First-principles data

MACE-MPA-0+D3(BJ) (machine-learned potential) gives In2STe2 (I41md) a volume of 39 Å³ per atom.

HSE06 gives HfVCSi (Pmn21) (on the lattice of HfTiCSi) a calculated electronic band gap of 0.0 eV.

r2SCAN gives LaNiSb (lanthanum nickel antimonide) (F-43m) (cell parameters taken from LuNiSb) a calculated smallest direct gap of 0.816 eV.

Experiment gives HgF (I4/mmm) a volume of 18.25 Å³/atom (diffraction). vdW-DF3-opt2 gives mercurous fluoride (HgF) (I4/mmm) a volume of 19 Å³ per atom.

MACE-MPA-0 (machine-learned potential) predicts that the V-Au compound VAu (P4/mmm) (remark: without LO-TO splitting) has an ω_max(Γ) of 190 cm^-1.

PBEsol gives B3PAsSb (Cm) (uniaxial strain ∥ [100]: -0.8%) (remark: without LO-TO splitting) an ω_max(Γ) of 772 cm^-1.

MACE-MPA-0 (machine-learned potential) gives Ba2CoAgC (barium cobalt silver carbide) (P4/mmm) (at p = 1.5 GPa) (remark: without LO-TO splitting) an ω_max(Γ) of 667 cm^-1.

PBEsol+D3(BJ) predicts that Zn7SeS5Te (Cm) has a calculated electronic band gap of 1.0 eV.